Computed values

Crystal	Symmetry	System	Functional	Remark	Result	experimental value
L12 SnPd3	Pm-3m, #221	-	PET-OMATPES (a learned potential that was trained on r2SCAN), at its own relaxed structure and not DFT's	-	formation enthalpy -0.5 eV/atom	-
InBr	Cmcm, #63	-	HSE06	-	calculated smallest direct gap 2.00 eV	smallest direct gap = 2.33 eV (2 K, polarised reflection)
orthorhombic GaNdO3	-	-	HSE06	-	Debye temperature 507 K	Debye temperature = 514.2 K (77 K, from elastic constants, ultrasonic elastic constants)
epsilon-TeI4	-	-	vdW-DF2	-	cell parameter a 17.635 Å; lattice constant c 12.277 Å	a = 16.12, c = 11.2 Å (tetragonal, X-ray diffraction)
tetragonal U3Si	-	-	BEEF-vdW	-	cell parameter a 6.019 Å; lattice constant c 8.573 Å	a = 6.03, c = 8.696 Å (δ, phase stable below 765 C)
Bi12SiO20	I23, #197	-	SCAN	-	cell parameter a 10.120 Å	a = 10.1 Å (cubic, single crystal)
spinel CoCr2O4	Fd-3m	-	PBEsol+U	of the electrons alone, at long wavelengths, on the crystal relaxed again in that	refractive index (RI) 2.44	-
fergusonite NbLaO4	-	on the r2SCAN+D4 structure	r2SCAN	of the electrons alone, at long wavelengths	refractive index (RI) 2.11; refractive index anisotropy (Δn) 0.0954	refractive index = 2.105 (at 589 nm, middle principal value)
ZrCuCsS3	Cmcm, #63	-	PBE+D3	-	volume 23 Å3/atom	-
Cs2NaBiCl6	Fm-3m	-	PBE+D3	-	volume 32 Å3/atom	volume = 31.87 Å³/atom (298 K, diffraction)
Tl3AsS4 fangite	-	-	HSE06, corrected for spin-orbit coupling	-	formation enthalpy -0.3 eV/atom	-
Cr2SiO4	Fddd, #70	-	BEEF-vdW	-	formation enthalpy -2.0 eV/atom	-
NaYbP2S6	P-1	-	BEEF-vdW	-	magnetic moment 0.1 μ_B/atom	-
Au2Hf	I4/mmm, #139	-	r2SCANh	-	cell parameter a 3.544 Å; lattice constant c 8.731 Å	a = 3.527, c = 8.663 Å (MoSi2 type)
spinel Sc2CdS4	-	-	AM05	-	cell parameter a 10.693 Å	a = 10.733 Å (spinel)
BiSbTeSe2	R3m	-	LDA	-	calculated smallest direct gap 0.31 eV	BiSbTeSe2 (alloy, R-3m): band gap = 0.26 eV (5 K, onset of infrared transmittance)
Al3SrLiN4	P-1, #2	-	AM05	-	cell parameter a 5.836 Å; lattice constant b 7.472 Å; lattice constant c 9.920 Å; unit cell angle ∠(b, c) 83.57 degrees; unit-cell angle β 76.81 degrees; unit cell angle ∠(a, b) 79.56 degrees	-
spinel Ga2ZnO4	Fd-3m, #227	-	LDA	of the electrons alone, at long wavelengths	refractive index (RI) 2.04; refractive index anisotropy (Δn) 0.000	refractive index = 1.936 (spinel, single crystal, at 800 nm, ellipsometry)
Sc5Sn3	P63/mcm	-	r2SCAN+rVV10	-	volume 23 Å3/atom	volume = 22.85 Å³/atom (diffraction)
EuF2	Fm-3m, #225	-	r2SCAN+D3	-	calculated bandgap energy 0.1 eV	-
Eu3S4	I-43d	-	optB88-vdW	-	volume 22 Å3/atom	volume = 20.52 Å³/atom (diffraction)
rock salt CrN	-	-	RPBE	-	bulk modulus K 232 GPa	bulk modulus = 257 GPa (powder, 300 K, synchrotron X-ray diffraction in a large-volume press)
CsCl-type TlBr	-	-	r2SCAN+D3	of the electrons alone, at long wavelengths	refractive index (RI) 2.37; refractive index anisotropy (Δn) 0.000	refractive index = 2.384 (CsCl type, at 650 nm)
cotunnite-type CaH2	-	-	OFR2	-	volume 12 Å3/atom	volume = 12.23 Å³/atom (293 K, diffraction)